Simulation summary

| Formula | Space group | System | observed | Method | Calculated band-gap energy [eV] |
|---|---|---|---|---|---|
| monoclinic GeH3K | P21/m | - | - | HSE06 | 3.13 |
| tetragonal Pb3S2Se | I4/mmm | - | - | HSE06 | 0.82 |
| cubic Mo | Im-3m | under biaxial strain of +0.8% in the (111) plane | unstrained Mo (Im-3m): band gap = 0 eV (a metal, no gap) | PBEsol | 0.00 |
| trigonal ordered SbSeBr0.25Cl0.75 | P3m1 | - | - | N12 | 0.98 |
| trigonal CsIO6Ti | P312 | under biaxial strain of -3% in the (0001) plane | - | WC | 2.29 |
| SrLa | P4/nmm | on the lattice of CaLa | - | revTPSS | 0.00 |
| cubic AgMgPdZr | F-43m | - | - | TM | 0.00 |
| cubic Cl6Fr2Mn | Fm-3m | - | - | MGGAC | 1.67 |
| Al5P4Sb | Imm2 | - | - | M06-SX | 1.18 |
| AgZn2GaSe4 | I-42m | -1.2% uniaxial strain along [110] | - | HSE06 | 1.81 |
| hexagonal PdZn5 | P-62m | - | - | PBEsol | 0.00 |
| hexagonal B2BaIr3 | P6/mmm | - | - | LDA | 0.00 |
| tetragonal AgBeNaSe4Si | I-4 | -2.4% uniaxial deformation along [110], cell otherwise fixed | - | TM | 1.75 |
| monoclinic ordered W0.5Mo0.5Se2 | Cm | at p = 2 GPa | W0.5Mo0.5Se2 (monolayer, P63/mmc): optical gap = 1.57 eV (monolayer, 300 K, photoluminescence) | HISS | 1.39 |
| orthorhombic Ge2Pt | Pnnm | under biaxial strain of +2% in the (001) plane | unstrained Ge2Pt (Pnnm): band gap = 0 eV (metallic, no gap) | PBEsol | 0.00 |
| YSc2InN4 | Pmm2 | - | - | optPBE-vdW | 0.81 |
| tetragonal Cs2F5MoO | I4mm | under biaxial strain of -1.2% in the (001) plane | - | PBEsol0 | 3.99 |
| trigonal Cd2PbS2Te | P3m1 | - | - | HSE06 | 1.22 |
| rhombohedral F6Li2MoNa | R-3 | -1.5% strain applied along the [0001] axis | - | TASK | 3.81 |
| monoclinic FLaO2Pb | P21/m | - | - | r2SCANh | 3.69 |
| trigonal CGeSi | P3m1 | -1% strain applied along the [0001] axis | - | LDA | 0.00 |
| MgTlF3 | Pm-3m | at 4 GPa | - | M06-SX | 5.32 |
| tetragonal Ni6SnV | P4/mmm | - | - | HSE06 | 0.00 |
| Ag2ZnSiS4 | I-42m | - | Ag2ZnSiS4 (Pc): optical gap = 3.28 eV | RS-DDH | 2.49 |
| tetragonal ordered SnS0.8Se0.2 | I4/mmm | same cell size and shape as Pb5S4Se | SnS0.8Se0.2 (alloy, orthorhombic, Pnma): smallest direct gap = 1.2 eV (film, UV-Vis transmission) | HISS | 0.36 |
| hexagonal CoSnZn2 | P63/mmc | - | - | HSE06 | 0.00 |
| orthorhombic HgS | Pmmn | same cell size and shape as HgSe | unstrained HgS (P3121): band gap = 2.1 eV (red form) | N12 | 0.43 |
| orthorhombic ordered HfTa0.5Nb0.5C2 | Cmmm | - | - | HSE06 | 0.00 |
| tetragonal Br2Cl4Rb2Ti | I4/mmm | - | - | B3PW91 | 3.33 |
| hexagonal GeMg2 | P-62m | - | GeMg2 (Fm-3m): band gap = 0.54 eV (polycrystal) | AM05 | 0.00 |
| Sn4TiS4Se6 | P3m1 | - | - | HSE06+D3(BJ) | 1.10 |
| monoclinic CaNi3Si6Sr2 | C2/m | - | - | PBEsol | 0.00 |